Computed values

When Sn3S2Se [P-3m1] (sheared by +5.4% between the [0001] and [1-100] axes) is calculated with DFT (PBE), the ΔE vs. the undeformed cell is 10.93 meV per atom and the shear stress is 2.537 GPa.

When manganese aluminum boride MAB phase [Cmmm] (ferromagnetic configuration) is calculated with DFT (PBE), the lattice constant a is 2.893 Å, the lattice constant b is 11.07 Å, the c is 2.830 Å, the mass density is 5.807 g/cm^3 and the average nearest-neighbor distance is 2.007 Å. As measured, Mn2AlB2 (Cmmm) has a = 2.921, b = 11.071, c = 2.897 Å (single crystal, 296 K, single-crystal X-ray diffraction, on the paper's own axes).

When Hf2Ta5C7 [I4/mmm] is calculated with SevenNet-0 (machine-learned potential), the formation energy from the elements is -0.76 eV atom⁻¹.

When CeAg2Ge2 [I4/mmm] is calculated with AM05, the volume is 19.5 Å^3/atom. Experiment gives CeAg2Ge2 (I4/mmm) a volume of 20.30 Å³/atom (diffraction).

We ran PBE+D3 on Al2NP [R3m] (+1% uniaxial deformation along [11-20], cell otherwise fixed) and found that its ΔE vs. the undeformed cell is 0.872 meV per atom and its longitudinal stress in uniaxial tension (+) or compression (−) is 1.899 GPa.

When MoCo8Ni [P3m1] is calculated with PET-OMat-S (machine-learned potential), the B0 is 189 GPa.

When GeSi7 [R3] is calculated with DFT (LDA), the N(E) within ~0.2 eV of EF is 0.109 states/eV per atom.

When Al3As2Sb [I-4m2] ((001) in-plane biaxial strain of -1%) is calculated with DFT (PBE), the strain perpendicular to the (001) plane is 0.941 %.

When MnZn2Te3 [Cm] is calculated with PET-OMat-S (machine-learned potential), the modulus of rigidity (Hill average) is 16.01 GPa, the E_VRH is 42.52 GPa, the Voigt-Reuss-Hill Poisson ratio ν_VRH is 0.328, the isotropic aggregate VP is 3.467 km/s, the vt (polycrystal) is 1.754 km/s and the Debye temperature derived from elastic moduli is 187.9 K.

When Mg6S4TeSe [P3] is calculated with PBE0@PBE, the theoretical band-gap energy is 4.33 eV.

We ran DFT (PBEsol) on W [Im-3m] and found that its volume is 15.5 Å^3/atom. In experiments on it, the volume is 15.85 Å³/atom (diffraction).

When Li2CaGeO4 [I-42m] (-1.5% biaxial strain in the (001) plane) is calculated with DFT (PBEsol), the lattice constant a is 5.049 Å, the c is 6.734 Å, the mass density is 3.687 g/cm^3, the average nearest-neighbor distance is 1.881 Å, the minimum first-shell distance around O is 1.768 Å and the longest O–neighbour distance in the first coordination sphere is 1.942 Å. In the lab, unstrained Li2CaGeO4 (I-42m) shows a = 5.141, c = 6.595 Å (diffraction).

When FePt2Pd [P4/mmm] is calculated with PET-OMat-S (machine-learned potential) (remark: not the ground state), the elastic stiffness c44 is 97.01 GPa, the Voigt-Reuss-Hill Poisson ratio ν_VRH is 0.321, the isotropic aggregate VP is 4.273 km/s, the vt (polycrystal) is 2.195 km/s and the Debye temperature derived from elastic moduli is 298.1 K.

When HfSiC2 [P3m1] (P3m1 atomic arrangement with 38% mixed pairs) is calculated with DFT (PBE), the volume is 13.3 Å^3/atom.

When ordered Ga0.2Al0.8Sb [Imm2] is calculated with PBE0@PBE, the theoretical direct band gap is 2.436 eV. When Ga0.2Al0.8Sb (alloy, F-43m) is measured, the band gap is 1.49 eV (300 K, cast ingot, p-type 8.6e17 to 2.8e18 cm-3, optical).

When rock-salt titanium mononitride is calculated with DFT (r2SCAN), the N(E) within ~0.2 eV of EF is 0.411 states/eV per atom, the average electron speed at the Fermi level is 7.248 10⁵ m/s, the modulus of rigidity (Hill average) is 201.8 GPa, the E_VRH is 494.6 GPa, the elastic stiffness c11 is 621.5 GPa and the elastic stiffness c12 is 139.6 GPa. In the lab, it shows a shear modulus of 173 GPa (Brillouin scattering), a Young's modulus of 450 GPa (298 K), a C11 of 625 GPa (cubic) and a C12 of 165 GPa (cubic).